CdHg2STe2 [C222, #21] by HSE06 => calculated bandgap energy 0.00 eV
PbBiO2Cl [Cmcm, #63] by PBEsol => calculated bandgap energy 1.95 eV; vs experiment: optical gap 2.45 eV (at an unstated temperature, by diffuse reflectance, on a powder)